Relaxed structures from a DFT study of Be on Hf's site in HfS2 (P-3m1)

They can include metastable forms and reference structures, such as a clean host or a free molecule. Learned potentials proposed many of the starting structures, and made any amorphous part.

A periodic cell (BeHf17S36, charge -2), relaxed in r2SCAN+rVV10 with forces of up to 0.16 eV/Å left:
54
Lattice="10.8913 0 0 5.4457 9.4321 0 0 0 11.7602" pbc="T T T"
Hf 10.938 6.261 0.046
Hf 12.705 9.416 0.002
Be 10.231 0.37 0.295
S 10.882 2.013 1.386
S 3.643 2.098 1.403
S 7.249 2.109 1.425
S 5.458 5.232 1.414
S 9.096 5.216 1.418
S 12.76 5.203 1.381
S 10.917 8.376 1.425
S 14.574 8.434 1.406
S 7.363 8.324 1.451
S 1.84 1.029 4.43
S 5.471 1.034 4.436
S 9.102 1.03 4.439
S 3.657 4.17 4.434
S 7.286 4.173 4.433
S 10.918 4.169 4.434
S 5.473 7.32 4.433
S 9.099 7.318 4.439
S 12.736 7.318 4.433
Hf 1.844 3.119 5.865
Hf 5.472 3.128 5.871
Hf 9.099 3.126 5.867
Hf 3.663 6.266 5.864
Hf 7.284 6.268 5.866
Hf 10.917 6.269 5.862
Hf 5.476 9.413 5.868
Hf 9.097 9.416 5.865
Hf 12.73 9.414 5.866
S 3.659 2.078 7.298
S 7.285 2.076 7.302
S 10.914 2.078 7.298
S 5.47 5.219 7.3
S 9.101 5.222 7.296
S 12.733 5.218 7.293
S 7.288 8.362 7.297
S 10.914 8.365 7.295
S 14.547 8.364 7.295
S 5.48 1.033 10.321
S 1.9 1.069 10.266
S 3.646 4.197 10.295
S 7.294 4.178 10.318
S 10.899 4.197 10.303
S 5.472 7.275 10.284
S 9.12 7.309 10.309
S 12.709 7.329 10.314
S 9.15 1 10.4
Hf 1.831 3.041 11.664
Hf 5.464 3.144 11.702
Hf 9.106 3.139 11.75
Hf 3.737 6.348 11.683
Hf 7.235 6.39 11.74
Hf 8.966 9.407 11.737

A periodic cell (BeHf35S72), relaxed in r2SCAN+rVV10:
108
Lattice="10.8913 -6.2881 -5.8801 0 12.5762 -5.8801 10.8913 6.2881 5.8801" pbc="T T T"
S 18.061 10.511 -7.371
S 9.091 1.029 -7.317
S 12.711 1.057 -7.333
S 7.261 4.213 -7.325
S 10.887 4.21 -7.33
S 14.534 4.206 -7.316
S 9.064 7.347 -7.309
S 12.711 7.338 -7.3
S 16.336 7.316 -7.312
S 5.432 7.353 -7.297
S 3.654 10.523 -7.335
S 7.254 10.489 -7.305
S 10.876 10.486 -7.299
S 14.493 10.483 -7.313
S 10.828 -2.166 -7.221
Hf 10.936 0.016 -5.898
Hf 9.077 3.149 -5.898
Hf 5.443 3.17 -5.882
Hf 12.715 3.166 -5.899
Hf 16.353 3.161 -5.87
Hf 7.246 6.311 -5.872
Hf 10.878 6.301 -5.881
Hf 14.518 6.284 -5.864
Hf 9.052 9.441 -5.867
Hf 12.692 9.429 -5.878
Hf 16.331 9.385 -5.909
Hf 5.411 9.454 -5.859
Hf 17.925 12.534 -5.864
Hf 12.765 -3.093 -5.818
Hf 3.609 6.343 -5.847
Hf 18.164 6.304 -5.836
Be 11.548 -5.7 -5.62
Hf 9.159 -3.118 -5.583
S 20.044 11.744 -4.749
S 1.704 11.646 -4.579
S 7.276 2.079 -4.469
S 10.891 2.102 -4.467
S 14.523 2.127 -4.457
S 9.07 5.237 -4.454
S 3.578 8.435 -4.468
S 18.202 8.447 -4.511
S 9.1 -1.01 -4.37
S 12.745 -0.957 -4.434
S 5.452 5.239 -4.44
S 12.693 5.241 -4.446
S 16.339 5.249 -4.425
S 7.249 8.395 -4.433
S 10.879 8.39 -4.44
S 14.518 8.39 -4.444
S 9.07 11.542 -4.446
S 12.697 11.537 -4.441
S 16.287 11.501 -4.42
S 5.444 11.555 -4.445
S 11.081 -4.103 -4.29
S 10.899 16.541 -1.648
S 5.465 1.08 -1.45
S 12.693 1.063 -1.454
S 16.318 1.072 -1.46
S 9.054 13.537 -1.488
S 9.076 1.064 -1.442
S 1.829 1.166 -1.38
S 3.659 4.241 -1.433
S 7.283 4.223 -1.448
S 10.897 4.214 -1.437
S 14.543 4.202 -1.427
S 16.363 7.327 -1.438
S 5.472 7.373 -1.439
S 9.093 7.364 -1.43
S 12.718 7.361 -1.421
S 7.274 10.495 -1.41
S 10.902 10.481 -1.416
S 14.522 10.492 -1.412
S 12.713 13.584 -1.443
S 18.276 4.098 -1.338
S 20.41 0.382 -0.589
Hf 9.129 15.709 -0.26
Hf 12.613 15.81 -0.123
Hf 3.6 0.028 -0.008
Hf 7.234 0.013 -0.01
Hf 10.852 0.009 -0.004
Hf 14.428 0.005 -0.021
Hf 5.467 3.163 -0.018
Hf 9.075 3.163 -0.009
Hf 12.702 3.165 -0.003
Hf 16.348 3.165 0.023
Hf 3.663 6.312 -0.009
Hf 7.275 6.308 -0.006
Hf 10.894 6.308 0.003
Hf 14.526 6.301 0.001
Hf 18.157 6.29 -0.03
Hf 9.087 9.453 0.018
Hf 12.719 9.453 0.027
Hf 10.902 12.591 0.001
S 7.276 2.112 1.426
S 10.889 2.104 1.412
S 14.508 2.09 1.422
S 5.467 5.268 1.426
S 9.086 5.258 1.434
S 12.72 5.252 1.429
S 16.358 5.252 1.43
S 14.541 8.388 1.442
S 10.834 14.741 1.358
S 3.701 2.13 1.455
S 18.102 2.054 1.47
S 7.274 8.393 1.452
S 10.899 8.388 1.457
S 9.084 11.545 1.458
S 12.694 11.551 1.46

A periodic cell (BeHf17S36), relaxed in r2SCAN+rVV10 with forces of up to 0.13 eV/Å left:
54
Lattice="10.8913 0 0 5.4457 9.4321 0 0 0 11.7602" pbc="T T T"
Hf 10.9 6.172 0.036
Hf 7.294 6.26 0.042
Hf 5.472 3.193 0.054
Hf 12.819 9.33 0.104
Be 5.488 8.82 0.444
Hf 9.066 9.296 0.399
S 11.026 1.524 0.464
S 7.296 2.082 1.388
S 9.099 5.016 1.357
S 12.754 5.118 1.395
S 3.633 2.142 1.502
S 5.434 5.23 1.471
S 10.984 8.303 1.538
S 14.576 8.375 1.482
S 7.215 8.277 1.589
S 1.794 1.097 4.404
S 5.453 1.093 4.395
S 9.09 1.101 4.408
S 3.619 4.274 4.396
S 7.282 4.27 4.402
S 10.882 4.256 4.409
S 5.446 7.391 4.44
S 9.083 7.377 4.433
S 12.706 7.383 4.431
Hf 3.628 0.06 5.828
Hf 7.268 0.058 5.841
Hf 5.452 3.215 5.789
Hf 9.077 3.193 5.844
Hf 12.7 3.202 5.816
Hf 10.886 0.051 5.867
Hf 7.259 6.347 5.871
Hf 10.894 6.339 5.875
Hf 14.522 6.345 5.867
S 3.64 2.177 7.209
S 7.239 2.167 7.24
S 10.899 2.153 7.288
S 5.445 5.282 7.281
S 9.074 5.285 7.297
S 12.711 5.279 7.289
S 7.271 8.45 7.291
S 14.515 8.44 7.293
S 10.889 8.453 7.282
S 2.832 1.113 10.134
S 8.407 1.087 10.072
S 4.951 1.159 10.201
S 7.192 4.239 10.287
S 10.944 4.205 10.253
S 3.717 4.271 10.294
S 12.69 7.31 10.374
S 9.113 7.35 10.479
S 5.51 7.534 10.511
Hf 9.063 2.969 11.488
Hf 1.916 3.127 11.63
Hf 3.687 6.326 11.737

A periodic cell (BeHf17S36), relaxed in HSE06:
54
Lattice="10.8913 0 0 5.4457 9.4321 0 0 0 11.7602" pbc="T T T"
Hf 5.493 3.186 0.029
Hf 10.914 6.263 0.013
Hf 9.128 3.159 0.107
Hf 12.862 9.421 0.058
Hf 1.84 3.172 0.202
S 6.85 8.967 0.414
Be 10.286 0.394 0.562
S 5.572 5.385 1.306
S 8.956 5.388 1.319
S 3.74 2.075 1.486
S 7.269 2.119 1.476
S 12.769 5.277 1.456
S 14.569 8.35 1.471
S 10.94 8.363 1.478
S 10.851 2.153 1.582
S 1.834 0.992 4.441
S 5.468 0.995 4.439
S 3.647 4.139 4.445
S 7.291 4.137 4.444
S 5.472 7.3 4.433
S 9.096 7.293 4.436
S 12.721 7.294 4.446
S 9.094 1.005 4.453
S 10.906 4.149 4.458
Hf 1.83 3.09 5.876
Hf 5.472 3.089 5.866
Hf 9.096 3.092 5.89
Hf 3.653 6.248 5.862
Hf 7.28 6.239 5.86
Hf 10.91 6.249 5.88
Hf 5.461 9.386 5.88
Hf 9.099 9.384 5.872
Hf 12.727 9.386 5.878
S 3.65 2.045 7.309
S 7.279 2.045 7.313
S 10.914 2.044 7.321
S 5.464 5.183 7.279
S 9.092 5.198 7.307
S 12.732 5.194 7.298
S 7.283 8.334 7.297
S 10.91 8.343 7.31
S 14.54 8.337 7.302
S 5.343 7.042 10.013
S 7.325 4.072 10.246
S 5.553 1.102 10.315
S 9.212 7.39 10.273
S 12.705 7.381 10.332
S 3.58 4.054 10.37
S 10.97 4.139 10.409
S 1.81 0.803 10.541
S 9.277 1.007 10.55
Hf 7.202 6.275 11.338
Hf 3.712 6.307 11.599
Hf 3.912 0.045 11.734

A periodic cell (BeHf17S36, charge -1, net moment 1 μB), relaxed in HSE06:
54
Lattice="10.8913 0 0 5.4457 9.4321 0 0 0 11.7602" pbc="T T T"
Hf 3.681 6.369 0.032
Hf 3.647 0.005 0.129
Hf 7.282 6.318 0.061
Hf 10.891 6.28 0.059
Be 5.458 8.873 0.523
S 10.999 1.641 0.852
S 7.351 2.1 1.365
S 9.112 5.106 1.378
S 12.727 5.218 1.449
S 3.666 2.155 1.471
S 5.461 5.223 1.458
S 7.269 8.356 1.516
S 10.943 8.388 1.453
S 14.512 8.397 1.464
S 9.071 1.071 4.446
S 7.248 4.214 4.449
S 10.883 4.208 4.441
S 12.697 7.35 4.449
S 1.801 1.072 4.452
S 5.433 1.074 4.453
S 3.619 4.213 4.451
S 5.437 7.355 4.458
S 9.066 7.352 4.459
Hf 3.618 0.022 5.879
Hf 7.254 0.018 5.871
Hf 10.88 0.021 5.886
Hf 5.434 3.173 5.883
Hf 9.065 3.168 5.873
Hf 12.693 3.168 5.879
Hf 7.248 6.304 5.887
Hf 10.887 6.302 5.88
Hf 14.51 6.308 5.88
S 3.615 2.118 7.313
S 7.25 2.116 7.294
S 10.88 2.119 7.307
S 5.43 5.264 7.318
S 9.069 5.259 7.31
S 12.699 5.258 7.312
S 7.252 8.402 7.313
S 10.882 8.401 7.303
S 14.51 8.402 7.307
S 8.816 1.089 10.106
S 1.918 1.095 10.343
S 5.359 1.051 10.349
S 3.687 4.223 10.32
S 10.95 4.244 10.29
S 7.225 4.264 10.294
S 12.721 7.294 10.339
S 9.096 7.359 10.395
S 5.485 7.561 10.55
Hf 9.084 3.029 11.517
Hf 7.322 0.025 11.657
Hf 1.87 3.189 11.714
Hf 5.475 3.154 11.754

A periodic cell (BeHf17S36, charge -2), relaxed in HSE06:
54
Lattice="10.8913 0 0 5.4457 9.4321 0 0 0 11.7602" pbc="T T T"
Hf 10.889 6.288 0.114
Be 10.889 0.001 1.125
S 10.892 2.035 1.431
S 3.636 2.102 1.42
S 7.258 2.1 1.422
S 5.446 5.239 1.424
S 9.039 5.22 1.404
S 12.743 5.218 1.405
S 7.205 8.42 1.433
S 10.89 8.429 1.405
S 14.581 8.421 1.443
S 1.812 1.045 4.469
S 5.448 1.046 4.457
S 9.082 1.046 4.468
S 3.63 4.192 4.456
S 7.266 4.192 4.455
S 10.894 4.19 4.457
S 5.449 7.342 4.467
S 9.077 7.336 4.457
S 12.709 7.336 4.456
Hf 0.001 -0.001 5.914
Hf 3.634 -0.001 5.888
Hf 1.816 3.144 5.889
Hf 5.448 3.144 5.884
Hf 9.078 3.145 5.888
Hf 3.632 6.287 5.886
Hf 7.263 6.285 5.886
Hf 10.893 6.287 5.88
Hf 12.708 9.431 5.888
S 3.634 2.096 7.312
S 7.261 2.096 7.312
S 10.892 2.102 7.323
S 5.447 5.238 7.311
S 9.08 5.241 7.316
S 12.706 5.241 7.315
S 7.269 8.378 7.321
S 10.893 8.379 7.316
S 14.517 8.378 7.322
S 1.905 1.1 10.282
S 5.45 1.055 10.322
S 8.983 1.101 10.279
S 3.638 4.197 10.322
S 7.255 4.192 10.322
S 10.892 4.215 10.339
S 5.443 7.23 10.278
S 9.095 7.327 10.342
S 12.684 7.324 10.342
Hf 3.557 0.035 11.693
Hf 7.342 0.031 11.696
Hf 1.808 3.063 11.691
Hf 5.446 3.145 11.725
Hf 9.085 3.06 11.693
Hf 3.699 6.346 11.698
Hf 7.189 6.341 11.695

A periodic cell (BeHf17S36, charge -1, net moment 1 μB), relaxed in HSE06 with forces of up to 0.11 eV/Å left:
54
Lattice="10.8913 0 0 5.4457 9.4321 0 0 0 11.7602" pbc="T T T"
Hf 5.438 3.16 0.016
Hf 7.222 0 0.087
Hf 9.063 3.175 0.087
Hf 10.906 6.267 0.08
Be 5.51 9.393 1.135
S 10.888 1.988 1.357
S 3.611 2.087 1.406
S 12.757 5.207 1.379
S 5.445 5.266 1.413
S 9.032 5.271 1.442
S 7.252 8.386 1.421
S 10.841 8.398 1.44
S 14.614 8.446 1.356
S 7.229 2.119 1.496
S 1.81 1.046 4.449
S 9.087 1.046 4.446
S 5.453 1.05 4.444
S 3.632 4.194 4.44
S 7.266 4.191 4.443
S 10.899 4.189 4.441
S 5.448 7.346 4.447
S 9.076 7.339 4.449
S 12.717 7.336 4.441
Hf 0.002 0.002 5.897
Hf 3.633 0.006 5.875
Hf 7.268 0.001 5.871
Hf 1.824 3.142 5.874
Hf 5.448 3.148 5.87
Hf 9.083 3.144 5.87
Hf 3.64 6.286 5.875
Hf 7.259 6.287 5.874
Hf 10.895 6.289 5.87
S 3.639 2.099 7.301
S 7.268 2.095 7.306
S 10.895 2.103 7.31
S 5.449 5.235 7.302
S 9.079 5.239 7.3
S 12.712 5.241 7.302
S 7.268 8.381 7.305
S 10.897 8.386 7.3
S 14.52 8.38 7.31
S 1.918 1.103 10.24
S 5.447 7.215 10.23
S 5.513 1.071 10.334
S 8.951 1.119 10.323
S 7.281 4.129 10.335
S 3.658 4.178 10.294
S 9.102 7.319 10.328
S 10.846 4.194 10.357
S 12.675 7.37 10.367
Hf 3.701 6.323 11.648
Hf 7.178 6.345 11.646
Hf 3.541 0.038 11.655
Hf 1.827 3.081 11.651

A periodic cell (BeHf17S36), relaxed in DD-RSH-CAM:
54
Lattice="10.8913 0 0 5.4457 9.4321 0 0 0 11.7602" pbc="T T T"
Hf 5.494 3.187 0.03
Hf 10.916 6.262 0.015
Hf 9.127 3.158 0.109
Hf 12.861 9.424 0.059
Hf 1.841 3.168 0.206
S 6.847 8.968 0.411
Be 10.283 0.393 0.564
S 5.575 5.39 1.304
S 8.953 5.391 1.32
S 3.742 2.074 1.492
S 7.268 2.12 1.482
S 12.771 5.277 1.461
S 14.569 8.35 1.475
S 10.94 8.362 1.482
S 10.85 2.149 1.587
S 1.833 0.994 4.438
S 5.467 0.997 4.437
S 9.096 1.006 4.449
S 3.646 4.138 4.439
S 7.291 4.137 4.439
S 5.471 7.299 4.429
S 9.097 7.292 4.433
S 12.721 7.293 4.441
S 10.906 4.147 4.454
Hf 1.832 3.092 5.876
Hf 5.471 3.092 5.865
Hf 9.096 3.093 5.89
Hf 3.653 6.246 5.862
Hf 7.28 6.24 5.859
Hf 10.911 6.247 5.88
Hf 5.462 9.385 5.88
Hf 9.097 9.384 5.872
Hf 12.728 9.385 5.877
S 3.651 2.045 7.312
S 7.277 2.046 7.315
S 10.916 2.044 7.323
S 5.465 5.186 7.284
S 9.092 5.199 7.31
S 12.733 5.194 7.302
S 7.282 8.333 7.302
S 10.91 8.342 7.312
S 14.541 8.335 7.305
S 5.341 7.044 10.007
S 7.326 4.071 10.243
S 5.552 1.103 10.312
S 9.217 7.391 10.267
S 12.703 7.384 10.329
S 3.579 4.053 10.368
S 10.972 4.136 10.409
S 1.804 0.799 10.541
S 9.28 1.005 10.549
Hf 7.205 6.278 11.332
Hf 3.711 6.308 11.599
Hf 3.909 0.045 11.735

A periodic cell (BeHf17S36, charge -1, net moment 1 μB), relaxed in DD-RSH-CAM:
54
Lattice="10.8913 0 0 5.4457 9.4321 0 0 0 11.7602" pbc="T T T"
Hf 3.684 6.369 0.032
Hf 3.648 0.006 0.132
Hf 7.28 6.318 0.062
Hf 10.89 6.281 0.061
Be 5.457 8.873 0.524
S 10.999 1.64 0.854
S 7.353 2.1 1.367
S 9.112 5.105 1.381
S 3.666 2.155 1.475
S 5.462 5.221 1.462
S 12.728 5.219 1.452
S 7.267 8.357 1.519
S 10.944 8.389 1.459
S 14.512 8.398 1.468
S 1.802 1.071 4.448
S 5.431 1.072 4.448
S 9.071 1.07 4.442
S 3.62 4.212 4.448
S 7.248 4.215 4.447
S 10.883 4.21 4.439
S 12.696 7.351 4.445
S 5.438 7.355 4.453
S 9.066 7.353 4.454
Hf 3.618 0.021 5.88
Hf 7.253 0.019 5.871
Hf 10.88 0.021 5.886
Hf 5.434 3.17 5.883
Hf 9.064 3.166 5.873
Hf 12.694 3.166 5.879
Hf 7.248 6.307 5.887
Hf 10.885 6.304 5.88
Hf 14.511 6.309 5.88
S 3.616 2.117 7.318
S 7.25 2.115 7.3
S 10.88 2.119 7.311
S 5.431 5.263 7.32
S 9.069 5.258 7.314
S 12.698 5.258 7.315
S 7.252 8.404 7.317
S 10.883 8.403 7.308
S 14.509 8.403 7.31
S 8.817 1.087 10.101
S 5.357 1.05 10.344
S 1.918 1.093 10.336
S 3.688 4.221 10.317
S 10.951 4.247 10.285
S 7.224 4.265 10.29
S 12.722 7.293 10.336
S 9.095 7.36 10.393
S 5.486 7.565 10.547
Hf 9.086 3.03 11.515
Hf 7.321 0.024 11.657
Hf 1.869 3.188 11.714
Hf 5.476 3.153 11.754

A periodic cell (BeHf17S36, charge -2), relaxed in DD-RSH-CAM:
54
Lattice="10.8913 0 0 5.4457 9.4321 0 0 0 11.7602" pbc="T T T"
Hf 10.89 6.288 0.116
Be 10.889 0.001 1.124
S 10.892 2.034 1.434
S 3.637 2.102 1.423
S 7.258 2.101 1.426
S 5.447 5.238 1.428
S 9.039 5.219 1.408
S 12.744 5.217 1.409
S 7.205 8.42 1.435
S 10.89 8.43 1.41
S 14.581 8.421 1.445
S 1.812 1.044 4.465
S 5.448 1.046 4.452
S 9.083 1.045 4.464
S 3.63 4.192 4.452
S 7.265 4.191 4.451
S 10.894 4.19 4.453
S 5.448 7.343 4.463
S 9.077 7.337 4.453
S 12.709 7.336 4.452
Hf 3.633 0 5.888
Hf 1.817 3.143 5.889
Hf 5.448 3.144 5.885
Hf 9.078 3.144 5.888
Hf 3.633 6.287 5.886
Hf 7.263 6.286 5.885
Hf 10.893 6.287 5.88
Hf 5.447 9.431 5.914
Hf 12.708 9.431 5.888
S 3.634 2.095 7.316
S 7.262 2.095 7.316
S 10.893 2.102 7.327
S 5.447 5.238 7.315
S 9.08 5.24 7.319
S 12.707 5.241 7.319
S 7.269 8.378 7.325
S 10.893 8.38 7.32
S 14.517 8.378 7.326
S 1.903 1.099 10.278
S 5.45 1.056 10.316
S 8.985 1.099 10.275
S 3.638 4.196 10.317
S 7.254 4.191 10.317
S 10.892 4.215 10.338
S 5.443 7.233 10.274
S 9.095 7.327 10.34
S 12.685 7.325 10.34
Hf 3.558 0.036 11.693
Hf 7.341 0.032 11.696
Hf 1.809 3.064 11.691
Hf 5.445 3.145 11.724
Hf 9.084 3.06 11.692
Hf 3.699 6.344 11.698
Hf 7.189 6.34 11.695

A periodic cell (BeHf17S36, charge -1, net moment 1 μB), relaxed in DD-RSH-CAM:
54
Lattice="10.8913 0 0 5.4457 9.4321 0 0 0 11.7602" pbc="T T T"
Hf 5.437 3.159 0.015
Hf 7.219 0 0.091
Hf 9.062 3.175 0.092
Hf 10.906 6.27 0.082
Be 5.514 9.392 1.133
S 10.889 1.984 1.36
S 3.609 2.086 1.409
S 12.758 5.207 1.381
S 5.445 5.267 1.413
S 9.031 5.274 1.446
S 7.254 8.386 1.424
S 10.838 8.4 1.446
S 14.618 8.448 1.357
S 7.228 2.119 1.502
S 1.81 1.046 4.445
S 5.453 1.05 4.441
S 9.088 1.045 4.442
S 3.632 4.194 4.436
S 7.266 4.191 4.439
S 10.899 4.19 4.437
S 5.447 7.346 4.444
S 9.077 7.339 4.444
S 12.716 7.336 4.437
Hf 0.002 0.001 5.898
Hf 3.633 0.006 5.875
Hf 7.268 0 5.871
Hf 1.824 3.142 5.875
Hf 5.448 3.147 5.87
Hf 9.083 3.144 5.87
Hf 3.639 6.286 5.875
Hf 7.259 6.288 5.873
Hf 10.895 6.289 5.869
S 3.638 2.099 7.306
S 7.27 2.095 7.311
S 10.895 2.103 7.314
S 5.45 5.236 7.306
S 9.079 5.239 7.304
S 12.711 5.24 7.306
S 7.269 8.381 7.31
S 10.897 8.386 7.304
S 14.52 8.38 7.314
S 1.915 1.1 10.234
S 5.447 7.218 10.225
S 5.515 1.07 10.329
S 8.953 1.117 10.318
S 7.282 4.126 10.333
S 3.658 4.178 10.29
S 9.104 7.319 10.323
S 10.843 4.195 10.358
S 12.673 7.373 10.364
Hf 1.826 3.08 11.649
Hf 3.7 6.325 11.646
Hf 7.179 6.346 11.644
Hf 3.542 0.037 11.653

A periodic cell (BeHf17S36), relaxed in HSE06:
54
Lattice="10.8913 0 0 5.4457 9.4321 0 0 0 11.7602" pbc="T T T"
Hf 5.503 3.167 0.028
Hf 10.883 6.317 0.019
Hf 7.301 6.327 0.106
Hf 14.591 6.432 0.056
Hf 3.666 0.006 0.201
S 11.191 1.447 0.413
Be 5.484 8.71 0.564
S 7.443 2.133 1.316
S 9.143 5.062 1.327
S 3.664 2.199 1.491
S 5.469 5.237 1.48
S 12.719 5.288 1.481
S 10.952 8.418 1.465
S 14.517 8.443 1.472
S 7.289 8.321 1.583
S 1.784 1.089 4.437
S 5.408 1.091 4.434
S 9.054 1.091 4.427
S 3.596 4.236 4.439
S 7.229 4.244 4.437
S 10.863 4.234 4.431
S 5.422 7.377 4.448
S 12.674 7.373 4.438
S 9.048 7.373 4.451
Hf 3.6 0.039 5.875
Hf 7.232 0.042 5.86
Hf 10.86 0.041 5.879
Hf 5.414 3.191 5.866
Hf 9.042 3.186 5.86
Hf 12.674 3.184 5.872
Hf 7.231 6.331 5.887
Hf 10.865 6.328 5.879
Hf 14.492 6.333 5.872
S 3.597 2.137 7.313
S 7.224 2.139 7.284
S 10.857 2.14 7.302
S 5.411 5.282 7.311
S 9.049 5.275 7.311
S 12.68 5.278 7.307
S 7.231 8.432 7.321
S 10.867 8.429 7.307
S 14.488 8.426 7.301
S 8.767 1.105 10.016
S 7.191 4.305 10.245
S 3.728 4.26 10.312
S 11.002 4.28 10.271
S 12.741 7.312 10.33
S 5.3 1.075 10.367
S 9.075 7.428 10.406
S 1.601 1.163 10.541
S 5.51 7.534 10.55
Hf 9.034 3.099 11.346
Hf 7.315 0.059 11.606
Hf 1.993 3.362 11.73

A periodic cell (BeHf17S36), relaxed in DD-RSH-CAM with forces of up to 0.16 eV/Å left:
54
Lattice="10.8913 0 0 5.4457 9.4321 0 0 0 11.7602" pbc="T T T"
Hf 5.505 3.166 0.028
Hf 10.885 6.317 0.018
Hf 7.303 6.328 0.109
Hf 14.59 6.432 0.058
Hf 3.664 0.005 0.204
S 11.19 1.445 0.41
Be 5.483 8.71 0.567
S 7.449 2.134 1.315
S 9.146 5.059 1.327
S 3.663 2.2 1.494
S 5.469 5.237 1.483
S 12.719 5.287 1.485
S 10.953 8.417 1.467
S 14.517 8.445 1.476
S 7.286 8.323 1.589
S 1.793 1.083 4.437
S 5.408 1.09 4.421
S 9.044 1.089 4.427
S 3.596 4.233 4.44
S 7.227 4.242 4.433
S 10.861 4.241 4.432
S 9.048 7.374 4.442
S 12.67 7.375 4.435
S 5.426 7.378 4.45
Hf 3.615 0.034 5.875
Hf 7.22 0.043 5.861
Hf 10.858 0.046 5.88
Hf 5.417 3.181 5.864
Hf 9.04 3.186 5.862
Hf 12.671 3.181 5.873
Hf 7.239 6.329 5.886
Hf 10.859 6.338 5.881
Hf 14.489 6.335 5.872
S 3.596 2.133 7.315
S 7.226 2.137 7.29
S 10.853 2.144 7.308
S 5.413 5.279 7.309
S 9.054 5.273 7.318
S 12.674 5.279 7.307
S 7.237 8.434 7.319
S 10.869 8.428 7.324
S 14.481 8.432 7.301
S 8.768 1.103 10.009
S 7.189 4.309 10.241
S 3.728 4.26 10.312
S 11.005 4.282 10.263
S 12.741 7.311 10.325
S 5.297 1.074 10.364
S 9.076 7.429 10.403
S 1.597 1.161 10.541
S 5.511 7.536 10.551
Hf 9.036 3.1 11.339
Hf 7.315 0.059 11.604
Hf 1.991 3.362 11.73
